Calculations on NaNO3 (space group R32) with HSE06+BSE yield a binding energy Eb of the lowest-energy direct exciton of 4.836 eV and a lowest bright exciton energy of 4.673 eV.

Calculations on BiCa2ScO6 (space group R3) (sheared by +2.25% between the [0001] and [11-20] axes) with M06-SX yield a theoretical E_gap of 4.40 eV.

Calculations on NiAlIn (space group F-43m) with MACE-MPA-0 (machine-learned potential) yield a maximum phonon frequency at Γ (simulation cell) of 224.2 cm-1 and a mixing energy relative to NiIn2 and NiAl2 in the Fm-3m structure of 75.18 meV/atom.

With r2SCAN+SOC, we obtain for Cs2AgAuTiS4 (space group C222) a theoretical minimum direct band gap of 2.001 eV.

With PET-MAD-S 1.6 (machine-learned potential), we obtain for LaCaCsCl6 (space group P312) a frequency of the lowest Γ-point optical mode (negative values denote imaginary frequencies) of 33.07 cm-1.

With DFT (r2SCAN), we obtain for ordered HgSe0.5Te0.5 (space group I-42d) an E_form of -0.21 eV/atom.

With r2SCAN+SOC, we obtain for CrTiAg2S4 (space group P2/m) (remark: doubtful) a total magnetic moment per atom of 0.25 μB per atom.

With M05, we obtain for YLi2O6I (space group R-3) (at a pressure of 8 GPa) a theoretical E_gap of 6.37 eV.

With MACE-MPA-0+D3(BJ) (machine-learned potential), we obtain for MgBaC2O6 (space group R-3) a Voigt–Reuss–Hill shear modulus of 31.34 GPa, a Hill-averaged Young's modulus of 81.73 GPa, a C11 of 176.1 GPa, a C12 of 65.41 GPa, a C13 of 44.05 GPa and a C33 of 62.35 GPa.

Calculations on ordered AlP0.6Sb0.4 (space group R3m) with DFT (PBEsol) (remark: without LO-TO splitting) yield a maximum zone-center phonon frequency (no LO-TO splitting) of 445 cm-1.

Calculations on CaCs2TeS (space group Ima2) with HSE12 yield an atomic volume of 44.4 Å3/atom.

Calculations on Ga2PtCuSr (space group I-4m2) with PET-OMat-S (machine-learned potential) (remark: without LO-TO splitting) yield a maximum zone-center phonon frequency (no LO-TO splitting) of 203 cm-1.

Calculations on NaBC (space group P-6m2) with mBEEF yield an atomic volume of 9.4 Å3/atom.

Calculations on PdCs2H6 (space group Fm-3m) with DFT (r2SCAN) yield a frequency of the lowest Γ-point optical mode (negative values denote imaginary frequencies) of 57.53 cm-1, a mean high-frequency relative permittivity of 2.679, an isotropically averaged refractive index n(λ → ∞) of 1.637 and a birefringence (ne − no) of 0.000.

Calculations on RhIrSrS6 (space group P312) with hybrid DFT (HSE06) yield an E_form of -0.52 eV/atom.

With HISS, we obtain for YBaF5 (space group P4/mmm) (biaxial ε∥ = -0.75%, (001) plane) a theoretical minimum direct band gap of 9.792 eV.

Calculations on Ir3Ni (space group Pm-3m) with MACE-MPA-0 (machine-learned potential) (remark: without LO-TO splitting) yield a maximum zone-center phonon frequency (no LO-TO splitting) of 189 cm-1.

With DFT (PBEsol), we obtain for IrRu4Nb3 (space group I4/mmm) an atomic volume of 15.0 Å3/atom.

With WC, we obtain for CdKClBr2 (space group P2_1/m) an atomic volume of 30.7 Å3/atom.

With DFT (LDA), we obtain for AlGa3N3As (space group P3m1) (sheared by +3.6% between the [1-100] and [11-20] axes) a N(E) within ~0.2 eV of EF of 0.145 states/eV per atom and a shear stress of 2.862 GPa.

Calculations on double perovskite NbScBa2O6 (at a pressure of 16 GPa) with SCAN+rVV10 yield an atomic volume of 12.8 Å3/atom.

Calculations on Ir6CoFe2 (space group P-31m) (biaxial ε∥ = +1.5%, (0001) plane) with PBEsol+SOC yield a N(E) within ~0.2 eV of EF of 1.040 states/eV per atom, a maximum local spin moment of 2.504 μ_B and a highest atom-resolved orbital moment mL in absolute value of 0.102 μ_B.

Calculations on Ba2Zn (space group Amm2) with DFT (r2SCAN) yield an atomic volume of 46.8 Å3/atom.

With TM, we obtain for Pd4Si (space group Cmmm) an atomic volume of 15.0 Å3/atom.

Calculations on Au2BaP4 (space group Fddd) with PET-MAD-S 1.6 (machine-learned potential) yield an atomic volume of 23.4 Å3/atom. In the lab, it shows a volume of 22.54 Å³/atom (293 K, diffraction).

Calculations on WScMg2S6 (space group R3) with DFT (r2SCAN) yield an atomic volume of 19.8 Å3/atom.

Calculations on Cd2Ge2PAs3 (space group C2) with B3PW91 yield an atomic volume of 24.7 Å3/atom.

Calculations on ordered TiS1.5Te0.5 (space group Pmn2_1) with rVV10 yield a mass density of 3.920 g/cm3, a mean nearest-neighbour distance of 2.492 Å, a lattice parameter a of 3.466 Å, a b of 6.123 Å, a c of 12.76 Å and an avg. NN distance at the Ti site (6 neighbors) of 2.536 Å.

Calculations on ordered Mg0.4Cd0.6S (space group I-4m2) (lattice fixed to that of Mg2Cd3Se5) with DFT (r2SCAN) yield a theoretical minimum direct band gap of 1.920 eV.

Calculations on MgLa2GeO6 (space group R-3) (+2% uniaxial strain along [11-20]) with HSE12+SOC yield a theoretical E_gap of 6.30 eV.

Calculations on Al6P5As (space group C222) with PET-MAD-S 1.6 (machine-learned potential) (remark: without LO-TO splitting) yield a maximum zone-center phonon frequency (no LO-TO splitting) of 450 cm-1.

With hybrid DFT (HSE06), we obtain for VSb2 (space group I4/mcm) (biaxial ε∥ = -2%, (110) plane) an atomic volume of 18.9 Å3/atom. Experiment gives unstrained VSb2 (I4/mcm) a volume of 20.18 Å³/atom (293 K, diffraction).